MACE-MPA-0 (machine-learned potential) run on ecandrewsite (TiZnO₃), (0001) surface plane, 13.8 Å thick finished: surface energy = 0.64 J m⁻²
LDA run on WSSe, I substituting for Se in a sheet, 1 in 12 (remark: doubtful) finished: work function Φ = 4.50 eV
PET-OMAD-S (machine-learned potential) run on Li2SrGeS4 [I-42m] finished: volume per atom = 20.4 Å³ per atom [expt.: volume 20.73 Å³/atom (293 K, diffraction)]
PBEsol run on chalcopyrite GaAgTe₂, lead-for-silver substitution (PbAg), substituted fraction x = 1/8 finished: ΔE_sub = 1.18 eV
HSE06@PBE run on anatase-type ZrO2 [I41/amd], (001) surface, 8.1 Å film finished: IP = 7.16 eV
PBEsol run on AlMn [P4/mmm] finished: near-Fermi-level density of states (DOS, window half-width ≈ 0.2 eV) = 0.539 states/eV per atom, mean magnitude of the group velocity on the Fermi surface = 4.625 10⁵ m/s, spin polarization around the Fermi energy = -38.48 %, max. atomic spin moment ms = 2.228 Bohr magnetons [expt.: AlMn (τ, P4/mmm): ordered moment 1.94 μB (for Mn)]
LDA run on SnSi₂ [P3m1], aluminum-for-silicon substitution (AlSi) (site 1 of 8), 12.5% Al substitution finished: calculated HOMO-LUMO gap = 0.000 eV
r2SCAN+D4 run on hexagonal GaP, silicon-for-gallium substitution (SiGa), -0.75% (0001) epitaxial strain, dopant fraction 1/18 (remark: doubtful: it includes the strain energy of another functional's geometry) finished: ΔE_sub = 1.64 eV
PBEsol run on (110) rock-salt SrS surface, 4.2 Å thick finished: conduction band minimum below the vacuum level = 1.88 eV
r2SCAN+rVV10 run on Ni₇Co₂Fe₃ [Pmm2] finished: near-Fermi-level density of states (DOS, window half-width ≈ 0.4 eV) = 0.587 states/eV per atom, spin polarization around the Fermi energy = -53.62 %, max. atomic spin moment ms = 3.117 Bohr magnetons
r²SCAN run on FeNaO₂ [C2/m], cobalt-for-iron substitution (CoFe), substituted fraction x = 1/8 finished: max. atomic spin moment ms = 4.032 Bohr magnetons
HSE06 run on SnSi₄C₅ [P3m1], boron-for-carbon substitution (BC) (site 1 of 5), 20% B substitution finished: calculated HOMO-LUMO gap = 0.000 eV
HSE06@PBE run on ZnCl2 [R-3m], sheet, 1 layer finished: conduction band minimum below the vacuum level = 2.84 eV
PBE run on (100) NiCo₂Si₆ surface [I4/mmm], 5.7 Å thick finished: work function Φ = 4.86 eV
HSE06@PBE run on Ag₅Cl₃I₂ [Immm] finished: calculated bandgap = 1.92 eV
PBE0@PBE run on α-Si₃N₄, carbon-for-nitrogen substitution (CN) (site 4 of 4), substituted fraction x = 1/16 finished: calculated HOMO-LUMO gap = 3.288 eV, net spin magnetization integrated over the cell = 1 Bohr magnetons, max. atomic spin moment ms = 0.231 Bohr magnetons